Calculated properties

| Formula | Space group | System | Functional | Remark | Result | experiment |
|---|---|---|---|---|---|---|
| Cu5Si2S7 | C2, monoclinic | neutral sulfur interstitial, 28-atom cell | DFT (PBEsol) | doubtful: it relaxed to a cell whose proportions differ from the given one's by over 8% | electronic density of states near the Fermi level (within about 0.4 eV) 0.360 states/eV per atom | - |
| BaPt3 | R-3m | Sr substituting for Ba, 1 in 8 | DFT (PBEsol) | - | substitution energy 0.16 eV | - |
| Sc3AlO6 | R-3, rhombohedral | - | hybrid DFT (HSE06) | - | theoretical max. energy gap near E_F 6.310 eV; theoretical electronic gap between occupied and empty levels 6.310 eV | - |
| La3ZnO | Imma, orthorhombic | neutral antisite lanthanum on the zinc sublattice, 30-atom cell | optPBE-vdW | - | electronic density of states near the Fermi level (within about 0.4 eV) 0.845 states/eV per atom | - |
| Hf2ZrS4Se2 | P3m1 | I substituting for Se (next to 3 Hf), 1 in 8 | r2SCAN+rVV10 | doubtful: it includes the strain energy of another functional's geometry | substitution energy 0.57 eV | - |
| MgZrN2 | I41/amd | (101) surface, 8.0 Å film | HISS | - | theoretical E_gap 3.25 eV | - |
| ZrPt2Se6 | P-3m1, trigonal | substitutional hafnium impurity at the zirconium site, 1 in 4 | PET-OMat-S (machine-learned potential) | doubtful: it includes the strain energy of another functional's geometry | substitution energy 0.04 eV | - |
| strontium carbonate | P2_1/m, monoclinic | (0 1 0)-oriented surface, 5.1 Å film | DFT (r2SCAN) | - | E_vac − E_CBM 1.76 eV | - |
| tetragonal BTO | - | substitutional tungsten impurity at the titanium site, 1 in 8 | r2SCAN+D3(BJ) | doubtful: the moment doesn't fit the electron count, so bands are partly filled on this k-mesh | theoretical max. energy gap near E_F 2.013 eV; theoretical electronic gap between occupied and empty levels 0.000 eV | BaTiO3 (P4mm): band gap = 3.2 eV (undoped) |
| NiGaSn | F-43m, cubic | neutral missing nickel atom, 24-atom cell | DFT (PBEsol) | - | electronic density of states near the Fermi level (within about 0.4 eV) 0.378 states/eV per atom | - |
| Sn3SbBi3 | P-1, triclinic | - | SCAN | - | electronic density of states near the Fermi level (within about 0.4 eV) 0.527 states/eV per atom | - |
| Ti6N | P-31m, trigonal | neutral titanium interstitial, 28-atom cell, N-rich | DFT (r2SCAN) | - | formation energy 3.56 eV | - |
| Ag2HgGeSeTe3 | Cm | - | PET-MAD-S 1.6 (machine-learned potential) | - | lowest zone-center optical phonon frequency (negative if imaginary) 22.17 cm⁻¹ | - |
| La2PtPd | R-3m, rhombohedral | - | DFT (PBEsol) | without LO-TO splitting | top zone-centre optical mode 139 cm⁻¹ | - |
| WMoS2Te2 | Pm, monoclinic | sheet, 1 layer | r2SCAN+rVV10 | - | E_vac − E_CBM 3.78 eV | - |
| tritin tetroxide | P2_1/c, monoclinic | substitutional lithium impurity at the tin site (3-fold site), 8.33% Li | r2SCAN+D3(BJ) | - | theoretical max. energy gap near E_F 1.693 eV; theoretical electronic gap between occupied and empty levels 0.000 eV | Sn3O4 (P21/c): band gap = 2.61 eV (nanostructure, diffuse reflectance) |
| Mo4S5Se2Te | Pm, monoclinic | - | r2SCAN+D3(BJ) | - | heat of formation -0.88 eV/atom | - |
| LaZrSbO6 | P312, trigonal | (11-20)-oriented surface, 10.8 Å film | DFT (PBEsol) | - | surface energy γ 1.18 J/m² | - |
| Ba2SrCa | F-43m, cubic | neutral antisite barium on the strontium sublattice, 32-atom cell, from the pure elements | r2SCAN+SOC | - | formation energy 0.09 eV | - |
| Sr2NiZn3Ga4 | C222, orthorhombic | substitutional lead impurity at the gallium site (site 1 of 3), 1 in 12 | DFT (PBEsol) | - | substitution energy 0.52 eV | - |
| Rb3LuF6 | C2/m, monoclinic | substitutional oxygen impurity at the fluorine site (3-fold site), 1 in 18 | DFT (r2SCAN) | - | substitution energy 4.09 eV | - |
| VCu2 | I4/mmm, tetragonal | (0 0 1)-oriented surface, 11.3 Å film | DFT (r2SCAN) | - | WF 4.07 eV | - |
| Hg5ZnTe6 | P3m1, trigonal | neutral missing mercury atom (site 5 of 5), 48-atom cell | Hartree-Fock | doubtful: the run may have ended in a false, metastable or unconverged electronic or spin state | total spin magnetic moment of the cell 0.500 μB; largest on-site spin moment 0.086 μB | - |
| Ca3Mg2In2 | - | (001) film, about 10 Å thick (on the ordered crystal's own axes), with Li for the outermost Ca | hybrid DFT (HSE06) | - | electronic density of states near the Fermi level (within about 0.2 eV) 0.538 states/eV per atom | - |
| La3In2Ge | - | (10-10) film, about 9 Å thick (on the ordered crystal's own axes), with Al for the outermost In | DFT (PBEsol) | - | theoretical E_gap 0.00 eV | - |
| Mg2SbAsSe6 | R3, rhombohedral | - | rev-vdW-DF2 | - | theoretical E_gap 0.95 eV | - |
| AgTeI | C2/m | (100) surface, 10.9 Å film | HISS+SOC | - | VBM depth below vacuum 6.07 eV | - |
| 4H-ZnS | P63mc | Sn substituting for S (site 1 of 2), 1 in 16 | hybrid DFT (HSE06) | doubtful | theoretical max. energy gap near E_F 0.504 eV; total spin magnetic moment of the cell 0.500 μB; largest on-site spin moment 0.161 μB | undoped ZnS (4H, P63mc): band gap = 3.85 eV |
| Cs2TiBr5I | I4mm, tetragonal | - | hybrid DFT (HSE06) | - | cell parameter a 7.908 Å; lattice parameter c 11.08 Å; mass per unit volume 4.027 g/cc; average distance from each atom to its closest neighbor 2.855 Å; minimum interatomic distance 2.497 Å | - |
| Ta2V | P4/mmm, tetragonal | - | DFT (PBEsol) | - | volume 16.2 A^3/atom | - |
| Mg3ZrCu4 | R-3m, rhombohedral | neutral antisite zirconium on the magnesium sublattice (14-fold site), 32-atom cell | DFT (r2SCAN) | - | electronic density of states near the Fermi level (within about 0.4 eV) 0.454 states/eV per atom | - |
| ZnCrPO5 | P-1, triclinic | neutral missing zinc atom, 32-atom cell | hybrid DFT (HSE06) | - | theoretical max. energy gap near E_F 1.707 eV; theoretical electronic gap between occupied and empty levels 1.373 eV; total spin magnetic moment of the cell 0.000 μB; largest on-site spin moment 2.522 μB | - |